* Zn2BiSb3 (P41), temperature: 300: Boltzmann equation in r2SCAN κl,avg (300 K, phonon BTE, r2SCAN) 4.36 W/(m·K), κ_lat along the lowest-conductivity axis (T = 300 K, BTE, r²SCAN) 3.59 W/(m·K), anisotropy factor κ_lat(max)/κ_lat(min) at T = 300 K from the BTE with the r2SCAN meta-GGA 1.32, r2SCAN Boltzmann-equation mean phonon linewidth relative to frequency at 300 K 1.13 %, fractional contribution of intermode tunnelling to κph at T = 300 K from the phonon Boltzmann equation in r2SCAN 1.61 %
* selenious anhydride (R-3, No. 148): r2SCAN+rVV10 average volume per atom 14.6 Å^3/atom; vs observed: SeO2 (P42/mbc): volume = 14.58 Å³/atom (139 K, diffraction)
* bismuth pyrotitanate (P32, No. 145): r2SCANh theoretical minimum direct band gap 3.76 eV, theoretical Eg (with SOC) 3.61 eV, volumetric mass density 7.31 g/cm³, decomposition energy ΔEd (compound minus competing phases) 23 meV per atom; vs observed: Bi2Ti2O7 (Fd-3m): band gap = 3.0 eV
* Li2SnSiTe4 (I-42m, No. 121): r²SCAN volumetric mass density 4.77 g/cm³, decomposition energy ΔEd (compound minus competing phases) 69 meV per atom, cohesion energy 3.02 eV per atom